With PBEsol+SOC, we obtain for Fe2Ga2Ge [#12] (remark: not the ground state) a magnetic moment of 0.64 μ_B/atom.
With HSE06, we obtain for Fe3Ni3Zn2C2 [#69] a magnetic moment of 0.85 μ_B/atom.
With mBEEF, we obtain for CMn2 [#164] a magnetic moment of 1.76 μ_B/atom.
With optB88-vdW, we obtain for Ta6Mn4CoPd [#139] a magnetic moment of 0.14 μ_B/atom.
Calculations on perovskite SrFeO3 with HSE12 yield a magnetic moment of 0.80 μ_B/atom. As measured, SrFeO3 (Pm-3m) has a saturation moment per atom of 0.7 μB (in a saturating field, 4 K, pulsed-field magnetization along [111]).
With HSE06, we obtain for AgCoZnGa [#216] a magnetic moment of 0.44 μ_B/atom.
With LDA, we obtain for VHfS4 [#187] (cell parameters taken from WHfS4) a magnetic moment of 0.10 μ_B/atom.
With v2-sregTM, we obtain for Ni3N [#187] a magnetic moment of 0.16 μ_B/atom.
With optB88-vdW, we obtain for MnFeCoSn [#47] (cell parameters taken from MnCoRuSn) a magnetic moment of 1.01 μ_B/atom. As measured, unstrained MnFeCoSn (F-43m) has a saturation moment per atom of 1.025 μB (5 K, SQUID-VSM magnetometry).
With WC, we obtain for L10 NiFe (uniaxially strained by -3% along [100]) a magnetic moment of 1.59 μ_B/atom. Experimentally, unstrained Fe0.5Ni0.5 (alloy, Fm-3m) has a saturation moment per atom of 1.56 μB (single crystal, 300 K, disordered, volume magnetization).
With r²SCAN+rVV10, we obtain for CaCo2P2 [#139] a magnetic moment of 0.28 μ_B/atom.
With DD-RSH-CAM, we obtain for LiRuF6 [#149] ((0001) biaxial strain, ε = +2.4%) a magnetic moment of 0.38 μ_B/atom.
With r²SCAN, we obtain for Ni4N [#221] ((001) biaxial strain, ε = -2.4%) a magnetic moment of 0.36 μ_B/atom.
With PBEsol+SOC, we obtain for FeAgO4 [#82] a magnetic moment of 0.16 μ_B/atom.
Calculations on ordered Mn2FeGe0.5Si0.5 [#115] (at 8 gigapascals) with r²SCAN (remark: doubtful) yield a magnetic moment of 0.50 μ_B/atom.
With PBEsol, we obtain for Cu2NiCo [#123] a magnetic moment of 0.55 μ_B/atom.